DFT results

When Pb2RuTaO6 in P4/mmm (at 10 GPa) is calculated with TM, the net spin moment is 0.10 μ_B/atom. We ran SOGGA on CoAg6Al in P4/mmm and found that its net spin moment is 0.00 μ_B/atom. We ran DFT-r2SCAN on Fe2 Lu1 O5 Sr1 in No. 123 and found that its net spin moment is 0.94 μ_B/atom. We ran rSCAN on RhNi2Pt2 in C2/m and found that its net spin moment is 0.68 μ_B/atom. When orthorhombic perovskite CaVO3 (under an applied pressure of 2 GPa) is calculated with DFT-r2SCAN, the net spin moment is 0.20 μ_B/atom. We ran DFT-r2SCAN on Co10 Nb1 W1 in No. 149 and found that its net spin moment is 1.16 μ_B/atom. We ran DFT-r2SCAN on Fe1 N1 Ti2 in No. 194 and found that its net spin moment is 0.28 μ_B/atom. We ran r2SCAN-L on Ni1 O4 V1 in No. 13 and found that its net spin moment is 0.17 μ_B/atom. Experiment gives CrPt3 (Pm-3m) a net moment of 0.63 μB/atom (from the magnetisation, on an annealed alloy). We ran DFT-r2SCAN on L12 CrPt3 in No. 221 and found that its net spin moment is 0.74 μ_B/atom. When Fe7Re6 in R-3m is calculated with DFT-PBEsol, the net spin moment is 0.45 μ_B/atom. When Al2 Mn1 O6 Ti1 in No. 146 is calculated with DFT-r2SCAN (remark: not the ground state), the net spin moment is 0.50 μ_B/atom. When Eu1 Ga1 Ni2 in No. 194 is calculated with DFT-HSE06, the net spin moment is 1.82 μ_B/atom.